r2SCAN+rVV10 predicts that Pb$_{3}$Sn$_{3}$Se$_{2}$Te$_{4}$ in Cm has a V/N of 31.3 Å^3/atom.

r2SCAN gives chrysene (C$_{18}$H$_{12}$) a calculated minimum direct band gap of 2.620 eV. As measured, it has an optical gap of 3.3 eV (20 K, transmission EELS).

r2SCAN gives GeIn2S4 in C2/m a V/N of 22.3 Å^3/atom.

rVV10 predicts that NbSnPtTe6 in R3 (+1% biaxial strain in the (0001) plane) has a strain energy E$_{s}$ of 1.334 meV/atom and a half-trace of the in-plane stress tensor (compression negative) of 0.707 GPa.

r2SCAN+D3(BJ) gives WNb$_{2}$ZrS$_{8}$ in P3m1 a V/N of 19.8 Å^3/atom.

ADP (force field) predicts that Cu$_{6}$Ta$_{7}$ in R$\bar{3}$m (+0.5% biaxial strain parallel to (0001)) has a strain energy E$_{s}$ of 0.647 meV/atom and a half-trace of the in-plane stress tensor (compression negative) of 1.332 GPa.

LDA gives AlGa$_{4}$In$_{3}$N$_{8}$ in Pm (remark: doubtful: it includes the strain energy of another functional's geometry) a formation enthalpy of -0.62 eV/atom.

PBEsol+DMFT gives PbRhSrBa in R3m (using the BaSrRhGe cell parameters) a maximum dynamically screened moment of a d shell in the paramagnetic state of 0.044 μ_B, a highest instantaneous on-site magnetic moment of the d electrons of 1.019 μ_B and a m*/m$_{band}$ of 1.029.